rutile MgF₂ (P4₂/mnm) | TASK | calculated minimum direct energy gap 10.92 eV; vs experiment: optical gap = 11.8 eV (single crystal)
Sr2SF2 (P-3m1) | HSE06 | calculated minimum direct energy gap 4.574 eV
PbBr₂ (Fm-3m) | revPBE0 | calculated minimum direct energy gap 4.638 eV; vs experiment: PbBr2 (Pnma): band gap = 4.1 eV (8 K, two-photon excitation spectroscopy)
HgCd₃Te₄ (R3m), uniaxial strain ε = +1.5% along [1-100] | evGW0@r²SCAN | calculated minimum direct energy gap 0.936 eV; vs experiment: Cd0.75Hg0.25Te (alloy, F-43m): optical gap = 1.03 eV (film, electrodeposited, annealed at 300 C, optical absorption)
Mg2AgInSe4 (I-42m), -1.5% biaxial strain in the (100) plane | HSE06 | calculated minimum direct energy gap 2.167 eV | energy relative to the unstrained structure 1.747 meV atom⁻¹ | average of the two in-plane principal stresses (tension taken as positive) -0.690 GPa
RbK2LaCl6 (R3), +1.5% uniaxial strain along [0001] | PBEsol | calculated minimum direct energy gap 4.851 eV
Ga₂TeSe (R3m), +3% (0001) biaxial strain, out-of-plane dimension fixed | HSE06+D3 | calculated minimum direct energy gap 0.987 eV | energy relative to the unstrained structure 14.93 meV atom⁻¹ | average of the two in-plane principal stresses (tension taken as positive) 2.809 GPa; vs experiment: GaTe0.5Se0.5 (alloy, monoclinic, C2/m): band gap = 1.8 eV (nanostructure, photoluminescence)
Ba₃SSe₂ (C2/c), at the lattice parameters of Pb₃SSe₂ | r²SCANh | calculated minimum direct energy gap 2.353 eV
CsRbAl2S4 (C2), -3% uniaxial strain along [010] | N12-SX | calculated minimum direct energy gap 4.615 eV
ZnMg₄S₂Se₃ (Imm2) | BLYP | calculated minimum direct energy gap 2.636 eV
Sr₂CN₂BrI (Cm), at the lattice parameters of Ba₂CN₂BrI | DD-r²SCANH | calculated minimum direct energy gap 6.427 eV
NbTaLi₂O₆ (Amm2) | vdW-DF2 | calculated minimum direct energy gap 3.025 eV